DFT results

At the r2SCAN level, As2 Cu1 La3 Te2 [Fdd2, orthorhombic] shows a cell volume per atom of 27.5 Å³/atom.
Experimentally, Al4 O7 Sr1 (C2/c) has a volume of 13.03 Å³/atom (diffraction). According to r2SCAN, Al4 O7 Sr1 [C2/c, monoclinic] has a cell volume per atom of 13.1 Å³/atom.
According to r2SCAN, Al3 Co2 Mn1 [P-3m1, trigonal] has a cell volume per atom of 12.3 Å³/atom.
At the HSE06 level, Ge2Si [Cmc21] shows a cell volume per atom of 21.9 Å³/atom.
At the PBEsol level, Li2LaScCd2Sb4 [P-3m1] shows a cell volume per atom of 26.0 Å³/atom.
In experiments on V2O5 (Pmmn), the volume is 12.91 Å³/atom (diffraction). At the r2SCAN+rVV10 level, beta-V2O5 [P21/m] shows a cell volume per atom of 11.1 Å³/atom.
At the r2SCAN level, Ge1 Nb5 Sb1 Ti1 [Pmm2, orthorhombic] shows a cell volume per atom of 17.6 Å³/atom.
According to r2SCAN, Zr3TaO3NS4 [P21] has a cell volume per atom of 15.3 Å³/atom.
At the r2SCAN level, Ca2HfZrN4 [I-4m2] shows a cell volume per atom of 13.0 Å³/atom.
Measurements on O3 V2 (R-3c) find a volume of 9.88 Å³/atom (diffraction). According to r2SCAN, O3 V2 [Pbcn, orthorhombic] has a cell volume per atom of 9.7 Å³/atom.
At the r2SCAN level, Cu2Be13Te14 [Pm] shows a cell volume per atom of 22.4 Å³/atom.
At the r2SCAN level, La6 O26 Sr21 [R3m, rhombohedral] shows a cell volume per atom of 17.6 Å³/atom.
According to HSE06, Cs28 Hg1 P14 Zn7 [R3, rhombohedral] has a cell volume per atom of 44.8 Å³/atom.
According to r2SCAN+rVV10, Ga2 Sb4 Si1 Zn1 [I-42m, tetragonal] has a cell volume per atom of 27.8 Å³/atom.
According to r2SCAN, C1 Se1 Ti2 [P63/mmc, hexagonal] has a cell volume per atom of 13.4 Å³/atom.
According to r2SCAN, Mn1 Ru1 Sn1 [Pnma, orthorhombic] has a cell volume per atom of 16.4 Å³/atom.
According to r2SCAN+rVV10, HgCdAs2P2 [C2] has a cell volume per atom of 23.4 Å³/atom.
At the HSE06 level, ordered In0.25Al0.75N [Pmn21, orthorhombic] shows a cell volume per atom of 11.5 Å³/atom.
In experiments on Ge1 Te1 (Fm-3m), the volume is 26.81 Å³/atom (diffraction). At the r2SCANh level, Ge1 Te1 [R-3m, rhombohedral] shows a cell volume per atom of 30.7 Å³/atom.
According to r2SCAN, Bi3Rh3O11 [Pn-3] has a cell volume per atom of 11.9 Å³/atom.
At the r2SCAN level, Li11 Nb12 O36 [P1, triclinic] shows a cell volume per atom of 10.8 Å³/atom.
According to r2SCAN, Ca1 O2 [C2/c, monoclinic] has a cell volume per atom of 12.3 Å³/atom.
According to r2SCAN+U, F6 Mn1 Zn2 [I4/m, tetragonal] has a cell volume per atom of 13.3 Å³/atom.
According to r2SCAN, Y2SbO4(AsO4) [P2/c] has a cell volume per atom of 12.2 Å³/atom.
At the r2SCAN level, Al11 Cu4 Mn13 Te32 [P-4, tetragonal] shows a cell volume per atom of 30.6 Å³/atom.
At the r2SCAN level, C3 Mo2 N3 Ta2 W2 [Imm2, orthorhombic] shows a cell volume per atom of 10.5 Å³/atom.
At the r2SCANh level, Ba1 Nb1 O6 Ta1 [P2/m, monoclinic] shows a cell volume per atom of 13.8 Å³/atom.
According to r2SCAN, Al2 Ge1 Li2 P4 [I222, orthorhombic] has a cell volume per atom of 19.0 Å³/atom.
According to r2SCAN, wurtzite-derived BeCN2 has a cell volume per atom of 6.1 Å³/atom.
At the r2SCAN level, N12 W4 Zr3 [P4/nbm, tetragonal] shows a cell volume per atom of 13.4 Å³/atom.
According to r2SCAN, Er1 Ga7 [Fm-3m, cubic] has a cell volume per atom of 18.6 Å³/atom.
At the r2SCAN level, F1 Mg1 O2 Y1 [R3m, rhombohedral] shows a cell volume per atom of 13.0 Å³/atom.